trigonal In6 S1 Se5 (P3m1) by vdW-DF3-opt2 -> calculated widest gap near the Fermi level 0.289 eV, calculated gap between filled and empty levels 0.289 eV
wolframite-type InTaO4, calcium at the indium position, 1 in 4 by HSE06 hybrid DFT -> calculated widest gap near the Fermi level 4.836 eV, calculated gap between filled and empty levels 0.301 eV, net spin moment of the cell 1 μB, largest spin moment on one atom 0.317 μB
monoclinic Cu6 S8 Se4 Sn3 Zn3 (Cm), cadmium at the zinc position (site 1 of 3), 1 in 6 by HISS -> calculated widest gap near the Fermi level 1.591 eV, calculated gap between filled and empty levels 1.591 eV
monoclinic Ca1 O3 Sn1 (P2_1/c), neutral calcium vacancy, 40-atom cell by DFT (PBEsol) -> calculated widest gap near the Fermi level 2.275 eV, calculated gap between filled and empty levels 0.000 eV [measured: undoped Ca1 O3 Sn1 (Pnma): optical gap = 4.44 eV (at an unstated temperature)]
orthorhombic ordered In0.5Ga0.5P0.5As0.5 (P222_1) by r2SCAN+rVV10 -> calculated widest gap near the Fermi level 0.841 eV, calculated gap between filled and empty levels 0.841 eV
MgZnSe2 (P3m1), Sb substituting for Se (site 6 of 6), 5.56% Sb by DFT-LDA -> calculated widest gap near the Fermi level 0.789 eV, calculated gap between filled and empty levels 0.000 eV
triclinic N8 Nb1 O4 Si7 (P1), close pair by DFT-LDA -> calculated widest gap near the Fermi level 2.079 eV, calculated gap between filled and empty levels 0.780 eV
monoclinic Li1 O6 Ru1 Sc2 (P2_1/c), calcium at the scandium position, 1 in 8 by HSE06 hybrid DFT (remark: not the ground state; doubtful) -> calculated widest gap near the Fermi level 1.028 eV
trigonal Cs1 Fe1 O8 S2 (P-3) by revTPSS (remark: not the ground state) -> calculated widest gap near the Fermi level 3.055 eV, calculated gap between filled and empty levels 1.354 eV
triclinic As1 Nb1 O4 (P-1), neutral copper interstitial, 36-atom cell by DD-r2SCANH -> calculated widest gap near the Fermi level 2.647 eV, calculated gap between filled and empty levels 0.569 eV, net spin moment of the cell 1 μB, largest spin moment on one atom 0.220 μB
Mn1 Pt2 Se6, ultrathin sheet by HSE06 hybrid DFT -> calculated widest gap near the Fermi level 0.863 eV, calculated gap between filled and empty levels 0.863 eV, largest spin moment on one atom 3.702 μB
trigonal Bi4 Ge1 Te7 (P-3m1), selenium at the tellurium position (site 3 of 4), 3.57% Se by HSE06 hybrid DFT -> calculated widest gap near the Fermi level 0.939 eV, calculated gap between filled and empty levels 0.939 eV [measured: undoped Bi4 Ge1 Te7 (P-3m1): band gap = 0.22 eV (0 K, intrinsic conductivity against temperature)]
orthorhombic O6 Pd1 Pt2 Sr1 (Cmmm), bismuth at the palladium position, 1 in 4 by HSE06 hybrid DFT -> calculated widest gap near the Fermi level 1.464 eV
Zr3Pt4Sb4 (I-42m), neutral Sb vacancy (8-fold site), 33-atom cell by r2SCAN+D3(BJ) (remark: doubtful: the moment doesn't fit the electron count, so bands are partly filled on this k-mesh) -> calculated widest gap near the Fermi level 0.297 eV, calculated gap between filled and empty levels 0.000 eV
α-Li2O, zirconium at the lithium position, 1 in 32 by r2SCAN meta-GGA -> calculated widest gap near the Fermi level 4.084 eV, calculated gap between filled and empty levels 0.000 eV [measured: undoped Li2O (Fm-3m): optical gap = 6.6 eV (optical absorption)]
As1 Cl1 Te1, neutral chlorine vacancy in a sheet, 36-atom cell by r2SCAN meta-GGA -> calculated widest gap near the Fermi level 1.342 eV, calculated gap between filled and empty levels 0.208 eV
monoclinic Ag2 Hg1 S2 Se2 Sn1 (C2), gold at the silver position, 25% Au by HSEsol+SOC -> calculated widest gap near the Fermi level 1.113 eV, calculated gap between filled and empty levels 1.113 eV
monoclinic Al1 Ga1 N4 Zn3 (Cc), neutral zinc-on-gallium antisite, 36-atom cell by r2SCAN+rVV10 -> calculated widest gap near the Fermi level 0.792 eV, calculated gap between filled and empty levels 0.041 eV
trigonal Cr1 F6 Mg1 Rb1 (P312), nickel at the chromium position, 1 in 6 by mBEEF (remark: doubtful: the moment doesn't fit the electron count, so bands are partly filled on this k-mesh) -> calculated widest gap near the Fermi level 3.507 eV, calculated gap between filled and empty levels 0.000 eV
monoclinic Bi2 O4 Sr1 (C2/m), arsenic at the oxygen position (site 3 of 4), 1 in 16 by DFT (PBEsol) -> calculated widest gap near the Fermi level 1.104 eV, calculated gap between filled and empty levels 0.164 eV
cubic Au3 Hf1 Na1 Te4 (P-43m) by SCAN+rVV10 -> calculated widest gap near the Fermi level 0.406 eV, calculated gap between filled and empty levels 0.406 eV
orthorhombic Mg1 O6 Pd3 (Cmmm), lithium at the magnesium position, 1 in 4 by r2SCAN+D3(BJ)-ATM (remark: doubtful) -> calculated widest gap near the Fermi level 0.680 eV
tetragonal Cu2CdGeSe4, arsenic at the germanium position, 1 in 5 by DFT-LDA (remark: doubtful: the moment doesn't fit the electron count, so bands are partly filled on this k-mesh) -> calculated widest gap near the Fermi level 0.222 eV, calculated gap between filled and empty levels 0.000 eV [measured: undoped Cu2CdGeSe4 (tetragonal stannite, I-42m): band gap = 1.2 eV (single crystal, 300 K, optical absorption)]
fergusonite LaNbO4 (C2/c) by HSE06 hybrid DFT -> calculated widest gap near the Fermi level 5.264 eV, calculated gap between filled and empty levels 5.264 eV [measured: band gap = 4.35 eV (monoclinic fergusonite, powder, UV-vis diffuse reflectance)]
monoclinic Ge1 S2 (Pc), lead at the germanium position (site 1 of 6), 1 in 12 by HSE06 hybrid DFT -> calculated widest gap near the Fermi level 2.445 eV, calculated gap between filled and empty levels 2.445 eV [measured: undoped Ge1 S2 (phase not stated): band gap = 3.4 eV]
orthorhombic Ca1 O5 V2 (Pmmn) by DSH (remark: doubtful) -> calculated widest gap near the Fermi level 5.088 eV
monoclinic Ca1 Co1 F5 (C2/c), strontium at the calcium position, 1 in 4 by r2SCAN meta-GGA (remark: not the ground state) -> calculated widest gap near the Fermi level 1.238 eV, calculated gap between filled and empty levels 1.238 eV
cubic In2O3, yttrium at the indium position (site 2 of 2), 1 in 16 by DD-RSH-CAM -> calculated widest gap near the Fermi level 3.851 eV, calculated gap between filled and empty levels 3.851 eV [measured: undoped In2O3 (Ia-3): band gap = 2.6 eV]
wurtzite CdSe (P6_3mc), titanium at the cadmium position, 12.5% Ti by DD-RSH-CAM (remark: doubtful) -> calculated widest gap near the Fermi level 1.203 eV, calculated gap between filled and empty levels 1.203 eV [measured: undoped CdSe (hexagonal, P63mc): band gap = 1.7 eV]
orthorhombic ordered Si0.5Ge0.2Sn0.3 (Imm2) by HSE06 hybrid DFT -> calculated widest gap near the Fermi level 0.485 eV, calculated gap between filled and empty levels 0.485 eV
rhombohedral ordered Ba0.5Sr0.5SeO4 (R-3), nitrogen at the oxygen position (4-fold site), 12.5% N by DD-RSH-CAM (remark: doubtful) -> calculated widest gap near the Fermi level 5.335 eV
triclinic Ag2 As1 O6 V1 (P-1) by DD-RSH-CAM -> calculated widest gap near the Fermi level 4.272 eV, calculated gap between filled and empty levels 4.272 eV